Computed values

[DFT-HSE06] Tl2ICl [Amm2], +0.5% biaxial strain in the (001) plane: theoretical smallest direct gap = 2.347 eV
[DFT-r2SCAN] GaRh2Hf [I4/mmm]: lattice constant a = 4.209 Å, lattice constant c = 6.899 Å, density = 12.33 g/cm³, mean distance to the nearest neighbour = 2.721 Å
[PET-OMAD-S (machine-learned potential)] Co4W2NbZrTa4 [Amm2]: volume = 15.0 Å³/atom
[MACE-MPA-0 (machine-learned potential)] CuAgO2 [Pmna]: volume = 12.9 Å³/atom [experiment: CuAgO2 (R-3m): volume = 12.39 Å³/atom (diffraction)]
[DFT-HSE06] SnGe [P-3m1]: theoretical band gap = 0.00 eV
[DFT-r2SCAN] alpha-zinc pyrovanadate, under biaxial strain of +2% in the (001) plane: energy relative to the unstrained cell = 3.229 meV/atom, mean in-plane stress, positive in tension = 1.991 GPa
[DFT (LDA)] Sn2ZrSe6 [R-3]: formation energy = -0.60 eV/atom
[CHGNet 0.3.0 (machine-learned potential)] Cd4Zn2SeTe5 [P3m1], under biaxial strain of -3% in the (0001) plane: energy relative to the unstrained cell = 4.943 meV/atom, mean in-plane stress, positive in tension = -0.837 GPa
[DFT-r2SCAN] MoHfB4 [Immm]: electron-phonon coupling constant λ = 0.642, electrons' mean free path at 300 K = 6.416 nm
[Stillinger-Weber (force field)] Zn6SeTe5 [Pmm2]: bulk modulus = 59 GPa
[r2SCAN+rVV10] lead oxalate (PbC2O4) [C2/c]: mean distance from the Pb site to its 4 nearest neighbours = 2.486 Å
[TASK] MgCd3STe3 [P3m1]: hole mass (harmonic mean over directions) = 0.387 m_e
[DFT-r2SCAN] HgCaSrF6 [Imm2]: theoretical band gap = 3.66 eV
[rMS-RPBEl] ScMoN3 [Ama2]: volume = 13.4 Å³/atom
[DFT-r2SCAN] Ba4P2O [Cmce] (remark: doubtful): mean electronic relative permittivity = 6.989, long-wavelength refractive index (mean over directions) = 2.644
[HLE17] Ba2MgBi2 [Cmc21]: theoretical band gap = 0.98 eV
[r2SCAN+SOC] LaAg3Al [Cm] (remark: doubtful: it relaxed to a cell whose proportions differ from the given one's by over 8%): formation energy = -0.25 eV/atom
[WC] K6OTe2 [Fm-3m] (remark: doubtful: it includes the strain energy of another functional's geometry): formation energy = -1.03 eV/atom
[DFT (LDA)] BaHfV2O8 [P-3m1] (remark: doubtful): hole mass (harmonic mean over directions) = 2.026 m_e
[G0W0+BSE] Ga2ZnSiN4 [I-42m], in the ZnGa2GeN4 lattice: refractive index at 589 nm with excitons = 2.285
[SevenNet-0 (machine-learned potential)] IrW3 [Pm-3n], in the Cr3Ir lattice (remark: without LO-TO splitting): highest zone-center phonon = 304 cm-1
[SCAN+rVV10] Al2GaPtCa [I4mm]: density of states within about 0.2 eV of the Fermi level = 0.387 states/eV per atom
[r2SCAN+D4] ZnAsSe2S [P-1]: theoretical smallest direct gap = 1.451 eV
[DFT-PBEsol] CaMg2Al2Se6 [P1]: bulk modulus = 31 GPa
[SCAN+rVV10] cesium azide (CsN3) [R-3m]: volume = 26.8 Å³/atom
[DFT-PBEsol] GaAu3Ca2 [Pmm2] (remark: doubtful): density of states within about 0.2 eV of the Fermi level = 0.481 states/eV per atom
[DFT-PBEsol] Al3GaBAs5 [R3m], under biaxial strain of -1.5% in the (0001) plane: energy relative to the unstrained cell = 4.914 meV/atom, mean in-plane stress, positive in tension = -2.554 GPa
[DFT-r2SCAN] RuIn3 [P42/mnm]: lattice constant a = 7.021 Å, lattice constant c = 7.299 Å, density = 8.224 g/cm³, mean distance to the nearest neighbour = 2.669 Å, shortest distance from Ru to its first shell of neighbours = 2.652 Å, longest distance from Ru to its first shell of neighbours = 3.098 Å [experiment: a = 6.995, c = 7.236 Å (powder X-ray diffraction)]
[DFT-PBEsol] Hf2PdAg [P4/mmm]: volume = 18.4 Å³/atom
[B3PW91] RuTaAs [F-43m], under biaxial strain of +1.5% in the (111) plane: theoretical band gap = 1.56 eV
[DFT-PBEsol] Hf2Ba3O7 [I4/mmm], +1.5% biaxial strain in (100), no Poisson relaxation (remark: without LO-TO splitting): highest zone-center phonon = 638 cm-1
[DFT-HSE06] HfLu2MgO6 [R-3] (remark: without LO-TO splitting): highest zone-center phonon = 681 cm-1